Calculated properties

With HSE06 hybrid DFT, we obtain for Ba3Hf3Si2O13 (P-62m) a calculated minimum vertical gap between the valence and conduction bands of 6.00 eV.
Calculations on the thallium lead fluoride TlPbF3 (Pnma) with HSE06 hybrid DFT yield a calculated minimum vertical gap between the valence and conduction bands of 3.84 eV.
With HSE06 hybrid DFT, we obtain for GeSi3C4 (I-42m) a calculated minimum vertical gap between the valence and conduction bands of 2.39 eV and a mass per unit volume of 3.99 g/cm3.
With HSE06 hybrid DFT, we obtain for cubic Ag2O (Pn-3m) a calculated minimum vertical gap between the valence and conduction bands of 1.17 eV and a calculated E_gap with SO coupling of 1.01 eV. In the lab, Ag2O (Pn-3m) shows a band gap of 1.2 eV (300 K) and a band gap of 1.2 eV.
With HSE06 hybrid DFT, we obtain for the copper manganese sulfide Cu6Mn2S5 (Cc) a calculated minimum vertical gap between the valence and conduction bands of 1.95 eV.
Calculations on CdGeTeO6 (P312) with HSE06 hybrid DFT yield a calculated minimum vertical gap between the valence and conduction bands of 4.35 eV, a mass per unit volume of 6.29 g/cm3 and an E_compound − E_competing phases of -46 meV atom⁻¹.
With HSE06 hybrid DFT, we obtain for GeTe (P2_13) a calculated minimum vertical gap between the valence and conduction bands of 1.10 eV.
With HSE06 hybrid DFT, we obtain for RbSbTeSe (P1) a calculated minimum vertical gap between the valence and conduction bands of 1.37 eV and a calculated E_gap with SO coupling of 1.22 eV.
With HSE06 hybrid DFT, we obtain for the barium strontium oxide Ba5SrO6 (Cmmm) a calculated minimum vertical gap between the valence and conduction bands of 3.41 eV, a mass per unit volume of 5.86 g/cm3 and an E_compound − E_competing phases of 16 meV atom⁻¹.
Calculations on CsGaCl3 (Fm-3m) with HSE06 hybrid DFT yield a calculated minimum vertical gap between the valence and conduction bands of 3.05 eV.
Calculations on the barium ruthenium oxide Ba7Ru2O12 (P2_12_12) with HSE06 hybrid DFT yield a calculated minimum vertical gap between the valence and conduction bands of 2.82 eV.
With HSEsol, we obtain for zinc-blende InAs a calculated minimum vertical gap between the valence and conduction bands of 0.41 eV, a calculated E_gap with SO coupling of 0.28 eV, a mass per unit volume of 5.70 g/cm3 and an E_compound − E_competing phases of -267 meV atom⁻¹. When InAs (F-43m) is measured, the band gap is 0.35 eV (300 K), the band gap is 0.36 eV and the density is 5.68 g/cm³ (300 K).
Calculations on K2SiS4 (C2/m) with HSE06 hybrid DFT yield a calculated minimum vertical gap between the valence and conduction bands of 3.55 eV.
Calculations on CsZnInAs2 (Pnma) with HSE06+D3 yield a calculated minimum vertical gap between the valence and conduction bands of 0.81 eV, a mass per unit volume of 6.01 g/cm3 and an E_compound − E_competing phases of -28 meV atom⁻¹.
Calculations on Mg3ZnO4 (Pm-3m) with HSE06 hybrid DFT yield a calculated minimum vertical gap between the valence and conduction bands of 5.29 eV, a mass per unit volume of 4.46 g/cm3 and an E_compound − E_competing phases of 30 meV atom⁻¹.
With HSE06 hybrid DFT, we obtain for the magnesium cadmium vanadium oxide Mg2CdV2O8 (P2_1/c) a calculated minimum vertical gap between the valence and conduction bands of 5.05 eV.
Calculations on V3B2O6 (Pnnm) with r2SCAN+U yield a calculated minimum vertical gap between the valence and conduction bands of 2.74 eV.
Calculations on monoclinic Dy2O3 (C2/m) with HSE06 hybrid DFT (remark: 4f levels left out) yield a calculated minimum vertical gap between the valence and conduction bands of 5.77 eV. In experiments on Dy2O3 (Ia-3), the band gap is 5.0 eV.
With HSE06+D3, we obtain for Cu6Ge2HI7 (P3m1) a calculated minimum vertical gap between the valence and conduction bands of 0.92 eV, a calculated E_gap with SO coupling of 0.65 eV, a mass per unit volume of 5.87 g/cm3 and an E_compound − E_competing phases of 44 meV atom⁻¹.
Calculations on α-LiAlO2 (R-3m) with r2SCAN meta-GGA yield a calculated minimum vertical gap between the valence and conduction bands of 7.60 eV.
Calculations on the barium scandium iridium oxide Ba3Sc2IrO9 (P-3m1) with HSE06 hybrid DFT yield a calculated minimum vertical gap between the valence and conduction bands of 1.92 eV.
With HSE06 hybrid DFT, we obtain for the barium niobium oxide BaNb2O6 (Pbam) a calculated minimum vertical gap between the valence and conduction bands of 4.62 eV and a calculated E_gap with SO coupling of 4.09 eV. As measured, BaNb2O6 (C2221) has a band gap of 3.84 eV (powder, diffuse reflectance) and a band gap of 3.77 eV (powder, diffuse reflectance).
Calculations on the Ru-Os-Al compound Ru2OsAl6 (C222) with HSE06 hybrid DFT yield a calculated minimum vertical gap between the valence and conduction bands of 1.34 eV, a mass per unit volume of 7.47 g/cm3 and an E_compound − E_competing phases of 19 meV atom⁻¹.
With HSE06 hybrid DFT, we obtain for HfGeO4 (I4_1/amd) a calculated minimum vertical gap between the valence and conduction bands of 6.26 eV.
Calculations on the beryllium gallium oxide BeGa2O4 (Pnma) with HSE06 hybrid DFT yield a calculated minimum vertical gap between the valence and conduction bands of 4.93 eV.
Calculations on the gadolinium gallium oxide Gd3GaO6 (Cmc2_1) with HSE06 hybrid DFT yield a calculated minimum vertical gap between the valence and conduction bands of 5.43 eV and a calculated E_gap with SO coupling of 5.26 eV.
Calculations on the cesium zinc telluride Cs2Zn3Te4 (Ibam) with HSE06 hybrid DFT yield a calculated minimum vertical gap between the valence and conduction bands of 2.67 eV.
With HSE06 hybrid DFT, we obtain for the indium aluminum selenide InAlSe3 (Cmc2_1) a calculated minimum vertical gap between the valence and conduction bands of 1.95 eV.
Calculations on Cs2TlSb3As4 (P212121) with HSE06 hybrid DFT yield a calculated minimum vertical gap between the valence and conduction bands of 1.17 eV.
Calculations on Al2Si2O7 (C2/m) with r2SCAN meta-GGA yield a calculated minimum vertical gap between the valence and conduction bands of 6.22 eV.
Calculations on Sn2PbPoTe2 (Pnma) with HSE06 hybrid DFT yield a calculated minimum vertical gap between the valence and conduction bands of 0.78 eV.
Calculations on the lutetium indium oxide Lu4In2O9 (C2/c) with HSE06 hybrid DFT yield a calculated minimum vertical gap between the valence and conduction bands of 3.71 eV, a mass per unit volume of 8.62 g/cm3 and an E_compound − E_competing phases of 77 meV atom⁻¹.